1. BeMg3SeTe3 (Amm2): DFT (r2SCAN) (remark: without LO-TO splitting) highest zone-center phonon 432 cm⁻¹
2. Cu₂SnIn (P-6m2): hybrid DFT (HSE06) density of states within about 0.4 eV of the Fermi level 0.286 states/eV per atom
3. TaMoAsP (Imm2): optPBE-vdW formation energy -0.5 eV per atom
4. Zn₃Cd₂Mg₃O₈ (Cm): DFT (LDA) (remark: doubtful: it includes the strain energy of another functional's geometry) formation energy -1.9 eV per atom
5. cubic FeBaO₃ (Pm-3m), -1.2% [111] uniaxial strain: DFT (r2SCAN) lattice constant a 3.932 Å, density 6.589 g/cm³, mean distance to the nearest neighbour 2.126 Å, shortest distance from Fe to its first shell of neighbours 1.966 Å, longest distance from Fe to its first shell of neighbours 1.966 Å, mean transverse strain 0.247 %; vs lab value: unstrained FeBaO3 (cubic perovskite, Pm-3m): a = 3.97 Å (powder); unstrained FeBaO3 (perovskite type): density = 6.303 g/cm³ (X-ray cell volume)
6. NbZr₃Si₂ (Cmcm): PET-OMAD-S (machine-learned potential) bulk modulus 123 GPa
7. Al₂GeS (I-42d), pressurized to 6 GPa: mBJ electron effective mass 0.33 electron masses
8. InAg₆Cu₂ (Immm): SOGGA (remark: doubtful: it includes the strain energy of another functional's geometry) formation energy 0.0 eV per atom
9. Ni₅Mn₃ (R-3m), pressurized to 2.5 GPa: DFT (r2SCAN) (remark: doubtful: it relaxed to a cell whose proportions differ from the given one's by over 8%) theoretical band gap 0.0 eV
10. H₂CdF₄ (C2/m), pressurized to 2.5 GPa: DFT (r2SCAN) electron effective mass 0.50 electron masses
11. Ir₄Mn₅ (I4/mmm): v2-sregTM (remark: not the ground state; doubtful) magnetic moment 0.9 μB per atom
12. Ru₆PdPtSi₄ (Pm): DFT (r2SCAN) density 10.58 g/cm³, mean distance to the nearest neighbour 2.416 Å, lattice constant a 5.466 Å, lattice constant b 3.992 Å, lattice constant c 7.339 Å, β of the conventional cell 90.34 °
13. WSnS₄ (Pmma): DFT (PBEsol) mean distance from the W site to its 6 nearest neighbours 2.393 Å
14. Al₃Cu₂Pt₃Ir (Pmm2): MACE-MPA-0 (machine-learned potential) lowest optical phonon at the zone centre (negative if imaginary) -139.9 cm⁻¹
15. Ni₂Sc₂Ge₃ (Cmcm): r²SCAN+rVV10 density of states within about 0.4 eV of the Fermi level 0.434 states/eV per atom
16. BiInAg (R3m): PET-OMAD-S (machine-learned potential) elastic constant C44 6.05 GPa, Poisson's ratio (Hill average) 0.438, longitudinal speed of sound in a polycrystal 2.701 km/s, transverse speed of sound in a polycrystal 0.899 km/s, elastic Debye temperature 105.3 K
17. Al₄In₂As₅P (P3m1): SOGGA (remark: doubtful) static dielectric constant 13
18. AlGa₂NAs₂ (P-3m1): DFT (r2SCAN) density 5.928 g/cm³, mean distance to the nearest neighbour 2.421 Å, lattice constant a 3.434 Å, lattice constant c 9.058 Å, mean distance from the Ga site to its 3 nearest neighbours 2.291 Å
19. In₄Te₃ (Pnnm), ε_biax = -4.5% in the (100) plane, all other strains zero: DFT (PBEsol) energy relative to the unstrained cell 38.42 meV/atom, mean in-plane stress, positive in tension -4.919 GPa
20. Sn₄LaSr (P2/m): DFT (LDA) (remark: doubtful) density of states within about 0.2 eV of the Fermi level 0.508 states/eV per atom
21. RuW₂ (I4/mmm): DFT (PBEsol) (remark: doubtful: two programs disagree under PBEsol) reflectance at 589 nm 54.64 %, extinction coefficient at 589 nm 3.191, extinction coefficient at 193 nm 2.886
22. NiFeSe (P-3m1): LDA (VWN) magnetic moment 1.0 μB per atom
23. SnPbTe₂ (P4/mmm): DFT (LDA) volume 32 Å³ per atom
24. Al₂PtSr (P2₁/m): hybrid DFT (HSE06) density of states within about 0.4 eV of the Fermi level 0.398 states/eV per atom
25. VBaI₄ (P2/m), spiral order, spins rotating in 120° steps: HSE06+D3(BJ) magnetic moment 0.0 μB per atom
26. Zr₃Sc₆SO₂ (C2/m): DFT (r2SCAN) volume 19 Å³ per atom
27. CrLi₂NaF₆ (R-3), using the NaLi₂MoF₆ cell parameters: MS1 magnetic moment 0.3 μB per atom
28. BiFeTe (P2₁/c): PET-OMat-S (machine-learned potential) lowest optical phonon at the zone centre (negative if imaginary) 58.61 cm⁻¹
29. Zn₂Cd₂S₃Te (R3m): SevenNet-l3i5 (machine-learned potential) formation energy -0.6 eV per atom
30. BaMg2LaMn (P4/mmm): BEEF-vdW density of states within about 0.2 eV of the Fermi level 1.032 states/eV per atom, spin polarisation near the Fermi level -32.93 %, largest spin moment on one atom 2.492 μB
31. ScInAl2O6 (P-3m1): MACE-MPA-0 (machine-learned potential) shear modulus (Hill average) 94.66 GPa, Young's modulus (Hill average) 242.9 GPa, elastic constant C11 289.8 GPa, elastic constant C12 137.9 GPa, elastic constant C13 131.6 GPa, elastic constant C33 299.5 GPa
32. ZnCd₄S₅ (I-4m2): BEEF-vdW formation energy -0.7 eV per atom